revPBE+D3 predicts that double perovskite strontium yttrium tantalate has a calculated band gap of 3.97 eV. In the lab, Sr2YTaO6 (P21/c) shows an optical gap of 4.7 eV (at room temperature, from the onset of optical absorption).
r2SCAN0 gives CrOCl (Pmmn) a calculated band gap of 4.83 eV. Measurements on it find a band gap of 2.8 eV (bulk).
rVV10 predicts that chalcopyrite silver aluminum sulfide (I-42d) has a calculated band gap of 1.71 eV. In experiments on it, the band gap is 3.13 eV (chalcopyrite).
G0W0 from PBE predicts that B4C (Cm) (on the r2SCAN structure) has a calculated band gap of 3.91 eV. Experiment gives B4C (R-3m) a band gap of 2.09 eV (boron carbide, exact stoichiometry not stated; later revised value).
DD-r2SCANH with spin-orbit coupling predicts that hexagonal lanthanum bromide (cell and ions relaxed in r2SCAN+rVV10) has a calculated band gap of 5.37 eV. Experiment gives it an optical gap of 5.4 eV (10 K, synchrotron luminescence excitation spectra).
HSE06 predicts that cubic potassium tantalate has a calculated band gap of 3.59 eV. Experimentally, KTaO3 (Pm-3m) has a band gap of 3.5 eV (perovskite).
HSE06 gives titanium trisulfide (P21/m) (cell and ions relaxed in r2SCAN+rVV10) a calculated band gap of 1.08 eV. In experiments on it, the band gap is 1.3 eV.
HSE06+D3 gives calcium stannate (Pnma) a calculated band gap of 4.50 eV. Experiment gives CaSnO3 (Pnma) a band gap of 4.4 eV (powder, diffuse reflectance).
HSEsol gives Pb3BiV3O12 (Cc) a calculated band gap of 3.73 eV.
DD-RSH-CAM with spin-orbit coupling gives BaZnOS (Cmcm) (on the r2SCAN structure) a calculated band gap of 4.17 eV. Measurements on BaZnOS (Cmcm) find a band gap of 3.9 eV (powder, diffuse reflectance).
HSEsol gives cubic zirconium carbide a calculated band gap of 0.00 eV.
HSE06, corrected for spin-orbit coupling predicts that rhodium triantimonide (Im-3) has a calculated band gap of 0.16 eV.
HSE06 gives wurtzite gallium nitride (P63mc) a calculated band gap of 3.17 eV. Experimentally, it has a band gap of 3.36 eV (hexagonal, 300 K).
G0W0 from PBE gives HgIn2Se4 (I-4) (on the r2SCAN+rVV10 structure) a calculated band gap of 1.41 eV. In experiments on it, the band gap is 1.58 eV (experimental column of Table 2).
BLYP predicts that cubic rubidium borohydride (F-43m) has a calculated band gap of 6.05 eV.
HSE06 gives AgBiP2Se6 (R-3) (on the r2SCAN+rVV10 structure) a calculated band gap of 2.04 eV. Experimentally, it has a band gap of 1.6 eV (an indirect gap, at 20 K, by optical transmission, on a thin flake).
HSE06, corrected for spin-orbit coupling predicts that skutterudite iridium triantimonide has a calculated band gap of 0.75 eV.
r2SCAN predicts that orthorhombic aluminum tungstate has a calculated band gap of 5.00 eV.
LAK predicts that orthorhombic PdS2 (Pbca) (on the r2SCAN+rVV10 structure) has a calculated band gap of 0.23 eV. In experiments on it, the band gap is 0.7 eV.
G0W0 from HSE06 gives Pb4Ga4GeS12 (P-421c) (structure from r2SCAN relaxation) a calculated band gap of 3.60 eV. Experimentally, it has a band gap of 2.28 eV (optical absorption edge).
r2SCAN0 gives MgGa2S4 (C2/c) a calculated band gap of 4.32 eV.
HSE06 gives lithium hydroxide (P4/nmm) a calculated band gap of 5.80 eV.
r2SCAN+rVV10 gives Cs3As (P63cm) a calculated band gap of 0.39 eV.
HSE06 gives gamma-silicon nitride (Fd-3m) a calculated band gap of 4.78 eV. Experiment gives it a band gap of 4.8 eV (c (cubic)).
G0W0 from r2SCAN, plus r2SCAN's shift by spin-orbit coupling gives Sr2CaWO6 (P21/c) (on the r2SCAN structure) a calculated band gap of 5.20 eV. Experimentally, Sr2CaWO6 (P21/c) has an optical gap of 3.6 eV (at room temperature, from the onset of optical absorption).
HSE06 gives LiClO4 (Pnma) a calculated band gap of 8.42 eV.
r2SCAN0 gives lanthanum copper oxytelluride (P4/nmm) (structure from r2SCAN relaxation) a calculated band gap of 3.13 eV. When it is measured, the band gap is 2.3 eV (ZrCuSiAs type).
DD-r2SCANH with spin-orbit coupling gives lanthanum rhodate (Pnma) (structure from r2SCAN relaxation) a calculated band gap of 1.74 eV. As measured, it has a band gap of 1.35 eV.
AM05 predicts that hexagonal lanthanum oxysulfide has a calculated band gap of 3.04 eV.
MS2 gives cesium silver bismuth chloride double perovskite (Fm-3m) a calculated band gap of 1.99 eV. Measurements on Cs2AgBiCl6 (Fm-3m) find a band gap of 2.77 eV (double perovskite).
r2SCAN gives silver orthoperiodate (R-3c) a calculated band gap of 0.34 eV. As measured, Ag5IO6 (R-3c) has a band gap of 1.4 eV (optical).
HSE06 with spin-orbit coupling gives NbS2Cl2 (C2/m) (on the r2SCAN+rVV10 structure) a calculated band gap of 2.40 eV. When it is measured, the band gap is 1.89 eV (single crystal, 298 K, indirect, optical absorption).